{"compound": "ordered Mg2.5Zn0.5Ag2", "space_group": "P4/mmm", "method": "HSE06", "remark": "doubtful: it includes the strain energy of another functional's geometry", "heat of formation [eV/atom]": -0.20}
{"compound": "Ta5Ge", "space_group": "Cmmm", "method": "PET-OMat-S (machine-learned potential)", "heat of formation [eV/atom]": -0.09}
{"compound": "PdTeO3", "space_group": "P2_1/m", "system": "nanosheet, 1 layer thick", "method": "r2SCAN+rVV10", "heat of formation [eV/atom]": -0.73}
{"compound": "ordered EuRhAl4Si1.5Ge0.5", "space_group": "I4mm", "method": "MACE-MPA-0 (machine-learned potential)", "heat of formation [eV/atom]": -0.59}
{"compound": "Ag5Pd4", "space_group": "I4/mmm", "method": "HSE06", "remark": "doubtful: it includes the strain energy of another functional's geometry", "heat of formation [eV/atom]": -0.11}
{"compound": "Hg2CdTe3", "space_group": "F222", "method": "r2SCAN", "heat of formation [eV/atom]": -0.07}
{"compound": "LaIrPdGa2", "space_group": "P4/nmm", "method": "PET-OMAD-S (machine-learned potential)", "remark": "doubtful: it relaxed to a cell whose proportions differ from the given one's by over 8%", "heat of formation [eV/atom]": -0.77}
{"compound": "ordered In0.5GaAl0.5O3", "space_group": "C2/c", "method": "r2SCAN+rVV10", "remark": "doubtful: it includes the strain energy of another functional's geometry", "heat of formation [eV/atom]": -2.35}
{"compound": "In3Bi3Te5Se", "space_group": "Cm", "method": "PBEsol", "heat of formation [eV/atom]": -0.21}
{"compound": "ordered Cs2PdTe0.5Se1.5", "space_group": "Pm", "method": "PBEsol", "heat of formation [eV/atom]": -0.87}
{"compound": "NbHfSe3Te", "space_group": "Pm", "method": "PET-OMAD-S (machine-learned potential)", "remark": "doubtful: it includes the strain energy of another functional's geometry", "heat of formation [eV/atom]": -0.94}
{"compound": "As2Se3", "space_group": "Pnma", "experiment": "As2Se3 (P21/c): formation enthalpy -85.9 kJ/mol (at 298 K, by fluorine combustion calorimetry)", "method": "r2SCAN+D3(BJ)", "heat of formation [eV/atom]": -0.10}